When alpha-AlO4P (-1.5% uniaxial deformation along [11-20]) is calculated with CHGNet 0.3.0 (machine-learned potential), the atomic volume is 13.8 Å^3/atom. Measurements on unstrained AlO4P (P3121) find a volume of 12.89 Å³/atom (diffraction).
We ran r2SCAN on corderoite (Cl2Hg3S2) [I213, cubic] (pressurized to 4 GPa) and found that its atomic volume is 23.6 Å^3/atom. Experimentally, Cl2Hg3S2 (I213) at ambient pressure has a volume of 25.52 Å³/atom (diffraction).
When HgP4Pb3Ta [P-43m, cubic] (pressurized to 8 GPa) is calculated with r2SCAN, the atomic volume is 25.7 Å^3/atom.
We ran LDA on spinel MgO4Rh2 and found that its atomic volume is 10.8 Å^3/atom. When MgO4Rh2 (Fd-3m) is measured, the volume is 11.08 Å³/atom (diffraction).
When As2In5P3 [I-4m2, tetragonal] is calculated with SCAN, the atomic volume is 26.6 Å^3/atom.
When Cu2Sb [P4/nmm, tetragonal] (-0.5% uniaxial deformation along [110]) is calculated with AM05, the atomic volume is 15.7 Å^3/atom. In the lab, unstrained Cu2Sb (P4/nmm) shows a volume of 16.28 Å³/atom (diffraction).
When GaN4Y3 [P-43m, cubic] is calculated with PBE, the atomic volume is 16.6 Å^3/atom.
We ran PET-OMAD-S (machine-learned potential) on AsGa2In2N3 [Pm, monoclinic] (-1.5% uniaxial deformation along [100]) and found that its atomic volume is 15.8 Å^3/atom.
We ran SevenNet-l3i5 (machine-learned potential) on Mn2CdZnO4 [P4/mmm] (remark: not the ground state) and found that its atomic volume is 11.8 Å^3/atom.
We ran PET-OMAD-S (machine-learned potential) on O5STi [Pnma, orthorhombic] ((100) biaxial strain, ε = +1.6%) and found that its atomic volume is 14.0 Å^3/atom. When unstrained O5STi (Pnma) is measured, the volume is 12.95 Å³/atom (298 K, diffraction).
We ran PBEsol on HfO6RuSr2 [I4/m, tetragonal] (+0.8% uniaxial deformation along [100]) and found that its atomic volume is 12.7 Å^3/atom.
When InAl2BP4 [P3m1] (+0.75% uniaxial strain along [0001]) is calculated with GFN1-xTB (tight binding), the atomic volume is 20.3 Å^3/atom.
We ran PBE+D3(BJ) on As2PbSn [R3m, rhombohedral] ((0001) biaxial strain, ε = +0.8%) and found that its atomic volume is 34.0 Å^3/atom.
We ran r2SCAN on delafossite CuInO2 [R-3m] (+1.6% biaxial strain in the (11-20) plane) and found that its atomic volume is 14.0 Å^3/atom. In experiments on unstrained CuInO2 (R-3m), the volume is 13.60 Å³/atom (diffraction).
We ran PBEsol on CO8Sn3 [C2, monoclinic] and found that its atomic volume is 12.4 Å^3/atom.
When Tl2OsCl3Br3 [Fmm2] is calculated with PBEsol, the atomic volume is 26.7 Å^3/atom.
We ran PET-OMAD-S+D3(BJ) (machine-learned potential) on BrPSi [Ima2, orthorhombic] (+3% uniaxial deformation along [001]) and found that its atomic volume is 24.2 Å^3/atom.
When BaCd4Si4Sr [Cm, monoclinic] ((001) biaxial strain, ε = +3%) is calculated with PET-OMat-S (machine-learned potential), the atomic volume is 25.0 Å^3/atom.
When O8Ti3Zr [Immm, orthorhombic] ((001) biaxial strain, ε = -1%) is calculated with GFN1-xTB (tight binding), the atomic volume is 9.6 Å^3/atom.
We ran r2SCAN+rVV10 on PtSeTe [P3m1, trigonal] and found that its atomic volume is 22.7 Å^3/atom.
When beta-AgI [P63mc] is calculated with MACE-MPA-0+D3(BJ) (machine-learned potential), the atomic volume is 34.5 Å^3/atom. In experiments on it, the volume is 34.03 Å³/atom (diffraction).
We ran r2SCAN on Al2MnO4 spinel [Fd-3m, cubic] ((001) biaxial strain, ε = -1.6%) and found that its atomic volume is 9.7 Å^3/atom.
We ran PBE on In2PSb [P3m1, trigonal] (ordered P3m1 structure with 12% unlike-atom pairs) and found that its atomic volume is 31.3 Å^3/atom.
We ran GFN1-xTB (tight binding) on Si [Ia-3, cubic] and found that its atomic volume is 20.2 Å^3/atom. Experimentally, it has a volume of 18.26 Å³/atom (diffraction).
When AlCV2 MAX phase is calculated with PBE, the atomic volume is 12.0 Å^3/atom.
When GeNi4Si3 [R3, rhombohedral] ((0001) biaxial strain, ε = +0.5%) is calculated with PBEsol, the atomic volume is 11.6 Å^3/atom.
When MgO4Zn3 [Pmm2, orthorhombic] (-1.6% uniaxial deformation along [100]) is calculated with PBE+U, the atomic volume is 11.4 Å^3/atom.
When Mg2TiMnO6 [P4/mmm] is calculated with PBEsol (remark: not the ground state), the atomic volume is 10.4 Å^3/atom.
When Mg5S2Se2Te [R3m] is calculated with LDA, the atomic volume is 25.7 Å^3/atom.
When AlIn3N4 [R-3m, rhombohedral] is calculated with MACE-MPA-0 (machine-learned potential), the atomic volume is 11.8 Å^3/atom.
We ran r2SCAN on Ga7Te10 [R32, rhombohedral] (pressurized to 2 GPa) and found that its atomic volume is 30.2 Å^3/atom. Experiment gives Ga7Te10 (R32) at ambient pressure a volume of 31.10 Å³/atom (diffraction).
We ran CHGNet 0.3.0 (machine-learned potential) on TaRuO4 [Cmmm] and found that its atomic volume is 11.6 Å^3/atom.